Computed values

triclinic Cs2Na2HfSe3S (P1) by ωB97X => calculated min. direct gap 7.777 eV
tetragonal ZrNb2W3 (P4/mmm) by PBEsol => softest optical mode frequency at q = 0 (negative if unstable) 65.28 cm-1
K2TlBiI4Br2 (P1) by PBEsol (remark: without LO-TO splitting) => top zone-centre optical mode 130 cm-1
trigonal lead(II) metavanadate (PbV2O6) (P-31m) by HSE06 => calculated electronic band gap 1.3 eV; vs experiment: PbV2O6 (Pnma): band gap 2.6 eV